Simulation summary

2H-SnS2 [P-3m1], -1% biaxial strain in the (0001) plane by optB86b-vdW => calculated band gap 1.3 eV; vs experimental value: unstrained SnS2 (2H polytype, hexagonal layered, P-3m1): band gap 2.25 eV (single crystal, 300 K, FTIR optical absorption)
ordered AlP0.5As0.5 [P-4m2, #115], biaxially strained by +1% in the (001) plane by HSE06@PBE => calculated band gap 1.9 eV
ordered GaSe0.5S0.5 [R3m, #160] by rev-vdW-DF2 => calculated band gap 1.0 eV
KCaF3 [Pm-3m] by HSE06@PBE => calculated band gap 8.5 eV; vs experimental value: KCaF3 (Pnma): band gap 10.86 eV
marcasite-type FeSe2 [Pnnm], +2% uniaxial strain along [001] by HSEsol => calculated band gap 1.6 eV; vs experimental value: unstrained FeSe2 (Pnnm): band gap 0.9 eV
InAl3P4 [R3m] by LDA => calculated band gap 1.0 eV
CaGaSnH [P3m1, #156] by HSE06+D3(BJ) => calculated band gap 0.7 eV
antifluorite K2S, at 8 GPa by GW (G0W0 from PBE) => calculated band gap 4.8 eV
CaHg2 [P6/mmm, #191] by PBEsol => calculated band gap 0.0 eV
chalcopyrite CdGeAs2 [I-42d, #122] by PBEsol => calculated band gap 0.0 eV; vs experimental value: band gap 0.53 eV
MgZn2O3 [I4/mmm, #139], -2.25% uniaxial strain parallel to [001] by HSE06 => calculated band gap 3.4 eV; vs experimental value: MgZn2O3 (alloy, P63mc): band gap 3.99 eV (film, optical transmission)
zincblende SiC by HSE06 => calculated band gap 2.3 eV; vs experimental value: band gap 2.3 eV (β (cubic, 3C))
zincblende GaSb by B3LYP => calculated band gap 1.0 eV; vs experimental value: band gap 0.68 eV (300 K)
CaPbS2 [P4/mmm, #123] by GW (G0W0 from PBE) => calculated band gap 1.0 eV
zincblende CdTe [F-43m, #216] by PBEsol => calculated band gap 0.6 eV; vs experimental value: band gap 1.49 eV (zincblende, 298 K, direct)
MgZnSe2 [R-3m] by HSE06@PBE => calculated band gap 1.2 eV
ilmenite-type ZnTiO3 by optB88-vdW => calculated band gap 3.1 eV; vs experimental value: band gap 3.1 eV
ordered Sc0.5Ga0.5N [P3m1, #156] by B3LYP => calculated band gap 3.9 eV
hexagonal InN, +1% uniaxial strain parallel to [0001] by HSE06 => calculated band gap 0.7 eV; vs experimental value: unstrained InN (P63mc): band gap 0.7 eV (photoluminescence)
K2Li2TeS [Imma, #74] by PBEsol => calculated band gap 2.6 eV
thortveitite-type Y2Si2O7 by HSE06@PBE => calculated band gap 6.7 eV
wurtzite ZnS [P63mc] by GW (G0W0 from PBEsol) => calculated band gap 3.4 eV; vs experimental value: band gap 3.91 eV (2H, 2 K, gap at Gamma)
TaHfC2 [R-3m, #166], at the lattice parameters of TaNbC2 by LAK => calculated band gap 0.0 eV
Ca3Al2Si2 [Immm, #71] by r2SCAN => calculated band gap 0.0 eV